DFT results

In the lab, Bi2S3 (Pnma) shows a Young's modulus of 41.5 GPa. PBE+D3(BJ) gives Bi2S3 (R-3m) a shear modulus (Hill average) of 24.27 GPa, a Young's modulus (Hill average) of 60.10 GPa, an elastic constant C11 of 95.46 GPa, an elastic constant C12 of 27.06 GPa and an elastic constant C13 of 22.02 GPa.
SevenNet-0 (machine-learned potential) gives BaZn (Pm-3m, no. 221) a shear modulus (Hill average) of 8.31 GPa, a Young's modulus (Hill average) of 21.55 GPa, an elastic constant C11 of 26.88 GPa, an elastic constant C12 of 13.09 GPa, an elastic constant C44 of 9.41 GPa and a Poisson's ratio (Hill average) of 0.297.
MACE-MPA-0+D3(BJ) (machine-learned potential) gives LuSi2NbO8 (I-4m2) a shear modulus (Hill average) of 93.98 GPa, a Young's modulus (Hill average) of 245.5 GPa, an elastic constant C11 of 388.6 GPa, an elastic constant C12 of 69.97 GPa, an elastic constant C13 of 135.9 GPa and an elastic constant C33 of 459.0 GPa.
PET-MAD-S 1.6 (machine-learned potential) gives AlAsBSb (Cm, no. 8) a shear modulus (Hill average) of 48.40 GPa, a Young's modulus (Hill average) of 119.0 GPa, a highest zone-centre vibration of the computed cell of 575.9 cm⁻¹ and an energy relative to the Pm order with 50% unlike pairs of -28.48 meV/atom.
PET-OMat-S (machine-learned potential) gives Ru3PrC2 (No. 191) a shear modulus (Hill average) of 131.0 GPa, a Young's modulus (Hill average) of 332.3 GPa, an elastic constant C11 of 442.6 GPa, an elastic constant C12 of 153.1 GPa, an elastic constant C13 of 119.6 GPa and an elastic constant C33 of 486.7 GPa.
DFT-r2SCAN predicts that As<sub>2</sub>Ga<sub>3</sub>P (P3m1, no. 156) has a shear modulus (Hill average) of 50.89 GPa, a Young's modulus (Hill average) of 125.2 GPa, an elastic constant C11 of 153.4 GPa, an elastic constant C12 of 43.76 GPa and an elastic constant C13 of 34.27 GPa.
Experiment gives O7Si2Y2 (C2/m) a shear modulus of 65 GPa, a Young's modulus of 170 GPa and a Poisson's ratio of 0.32. DFT-PBE gives beta-O<sub>7</sub>Si<sub>2</sub>Y<sub>2</sub> (C2/m, no. 12) a shear modulus (Hill average) of 59.81 GPa, a Young's modulus (Hill average) of 156.8 GPa, an energy relative to the P21/m structure of -10.01 meV/atom, a Poisson's ratio (Hill average) of 0.311 and a longitudinal speed of sound in a polycrystal of 7.455 km/s.
When Ag (Fm-3m) is measured, the shear modulus is 30.3 GPa (293 K, isotropic aggregate), the Young's modulus is 82.7 GPa (isotropic), the C11 is 124 GPa (A1, single crystal, 298 K, adiabatic), the C12 is 93.67 GPa (single crystal, 293 K, adiabatic), the C44 is 45.4 GPa (cubic, 298 K) and the Poisson's ratio is 0.37 (polycrystal, 295 K). GFN1-xTB (tight binding) predicts that Ag (Fm-3m) has a shear modulus (Hill average) of 23.56 GPa, a Young's modulus (Hill average) of 66.06 GPa, an elastic constant C11 of 132.1 GPa, an elastic constant C12 of 102.4 GPa, an elastic constant C44 of 32.14 GPa and a Poisson's ratio (Hill average) of 0.402.
In experiments on ZnO (P63mc), the shear modulus is 44.3 GPa, the Young's modulus is 124 GPa (298 K) and the Poisson's ratio is 0.36 (polycrystal, 298 K). MACE-MPA-0+D3(BJ) (machine-learned potential) gives ZnO (F-43m) a shear modulus (Hill average) of 39.72 GPa, a Young's modulus (Hill average) of 108.7 GPa, an elastic constant C11 of 163.4 GPa, an elastic constant C12 of 125.5 GPa, an elastic constant C44 of 64.91 GPa and a Poisson's ratio (Hill average) of 0.369.
PET-OMAD-S (machine-learned potential) gives Sn4ZnSe5 (I4/mmm) a shear modulus (Hill average) of 19.20 GPa, a Young's modulus (Hill average) of 50.71 GPa, an elastic constant C11 of 76.17 GPa, an elastic constant C12 of 50.00 GPa, an elastic constant C13 of 14.32 GPa and an elastic constant C33 of 114.0 GPa.
DFT-PBE predicts that CuAu-ordered InGaSb2 (P-4m2) (remark: doubtful: the k-mesh, or the interpolation on it, may be too coarse) has a shear modulus (Hill average) of 17.72 GPa, a Young's modulus (Hill average) of 46.35 GPa, a Poisson's ratio (Hill average) of 0.308, a Vickers hardness (empirical estimate) of 2.675 GPa, a longitudinal speed of sound in a polycrystal of 3.456 km/s and a transverse speed of sound in a polycrystal of 1.820 km/s.
PET-MAD-S 1.6 (machine-learned potential) predicts that Ge<sub>5</sub>SiTaW<sub>2</sub> (Cm, no. 8) has a shear modulus (Hill average) of 137.1 GPa, a Young's modulus (Hill average) of 322.3 GPa, a Poisson's ratio (Hill average) of 0.175, a longitudinal speed of sound in a polycrystal of 5.505 km/s, a transverse speed of sound in a polycrystal of 3.454 km/s and an elastic Debye temperature of 458.2 K.
Stillinger-Weber (force field) predicts that CdS<sub>5</sub>Zn<sub>4</sub> (I-4m2, no. 119) has a shear modulus (Hill average) of 26.16 GPa, a Young's modulus (Hill average) of 70.32 GPa, an elastic constant C11 of 121.0 GPa, an elastic constant C12 of 48.97 GPa, an elastic constant C13 of 58.02 GPa and an elastic constant C33 of 104.0 GPa.
SevenNet-0 (machine-learned potential) predicts that HfTa2CN2 (P3m1) has a shear modulus (Hill average) of 82.12 GPa, a Young's modulus (Hill average) of 225.8 GPa, an elastic constant C11 of 404.3 GPa, an elastic constant C12 of 240.4 GPa, an elastic constant C13 of 258.2 GPa and an elastic constant C33 of 384.1 GPa.
PET-OMat-S (machine-learned potential) predicts that MoN<sub>2</sub>Nb (P-6m2, no. 187) has a shear modulus (Hill average) of 124.2 GPa, a Young's modulus (Hill average) of 327.9 GPa, an elastic constant C11 of 398.9 GPa, an elastic constant C12 of 220.5 GPa, an elastic constant C13 of 250.3 GPa and an elastic constant C33 of 520.1 GPa.
PET-OMat-S (machine-learned potential) predicts that PdNiGe4 (R-3m) has a shear modulus (Hill average) of 25.15 GPa, a Young's modulus (Hill average) of 69.27 GPa, an elastic constant C11 of 127.7 GPa, an elastic constant C12 of 82.53 GPa, an elastic constant C13 of 74.77 GPa and an elastic constant C33 of 126.5 GPa.
Experiment gives O2Ti (P42/mnm) a Poisson's ratio of 0.28 (296 K, purity 99.6%, sample density 4.01 g/cm3). Experiment gives O2Ti (phase not stated) a transverse speed of sound of 5.13 km/s (298 K). Experiment gives O2Ti (rutile, P42/mnm) a shear modulus of 111 GPa, a Young's modulus of 290 GPa, a longitudinal speed of sound of 9.21 km/s and a Debye temperature of 778.1 K (298 K, from elastic constants, Hill average of single-crystal elastic constants, resonance). rigid-ion Morse (force field) gives O<sub>2</sub>Ti-II a shear modulus (Hill average) of 111.8 GPa, a Young's modulus (Hill average) of 287.0 GPa, a Poisson's ratio (Hill average) of 0.284, a longitudinal speed of sound in a polycrystal of 9.340 km/s, a transverse speed of sound in a polycrystal of 5.130 km/s and an elastic Debye temperature of 779.8 K.
PET-OMat-S (machine-learned potential) gives Li3Hg (Fm-3m) a shear modulus (Hill average) of 7.99 GPa, a Young's modulus (Hill average) of 21.65 GPa, an elastic constant C11 of 27.15 GPa, an elastic constant C12 of 23.77 GPa, an elastic constant C44 of 19.27 GPa and a Poisson's ratio (Hill average) of 0.355.
DFT-PBE predicts that As<sub>3</sub>GaIn<sub>2</sub> (I-4m2, no. 119) (in the In<sub>2</sub>GaP<sub>3</sub> lattice) has a shear modulus (Hill average) of 29.03 GPa, a Young's modulus (Hill average) of 78.47 GPa, an elastic constant C11 of 134.8 GPa, an elastic constant C12 of 52.56 GPa and an elastic constant C13 of 75.96 GPa.
GFN1-xTB (tight binding) predicts that In4PAs3 (P3m1) has a shear modulus (Hill average) of 16.73 GPa, a Young's modulus (Hill average) of 45.68 GPa, an elastic constant C11 of 79.95 GPa, an elastic constant C12 of 46.14 GPa, an elastic constant C13 of 38.90 GPa and an elastic constant C33 of 100.6 GPa.
MACE-MPA-0 (machine-learned potential) gives Ba<sub>2</sub>HfO<sub>6</sub>Zr (Fm-3m, no. 225) (in the Ba<sub>2</sub>ZrTiO<sub>6</sub> lattice) a shear modulus (Hill average) of 107.6 GPa, a Young's modulus (Hill average) of 274.2 GPa, an elastic constant C11 of 385.5 GPa, an elastic constant C12 of 110.7 GPa, an elastic constant C44 of 91.33 GPa and a Poisson's ratio (Hill average) of 0.274.
DFT-PBEsol predicts that In2AlAsSb2 (I-4m2) has a shear modulus (Hill average) of 24.87 GPa, a Young's modulus (Hill average) of 63.97 GPa, an elastic constant C11 of 87.90 GPa, an elastic constant C12 of 23.50 GPa, an elastic constant C13 of 38.50 GPa and an elastic constant C33 of 72.40 GPa.
MACE-MPA-0 (machine-learned potential) gives Ir<sub>2</sub>Mn<sub>5</sub>Mo (Amm2, no. 38) a shear modulus (Hill average) of 77.65 GPa and a Young's modulus (Hill average) of 191.6 GPa.
SevenNet-l3i5 (machine-learned potential) predicts that Au<sub>2</sub>NNa (P4/mmm, no. 123) has a shear modulus (Hill average) of 18.42 GPa, a Young's modulus (Hill average) of 50.75 GPa, an elastic constant C11 of 234.4 GPa, an elastic constant C12 of 128.4 GPa, an elastic constant C13 of 8.49 GPa and an elastic constant C33 of 58.53 GPa.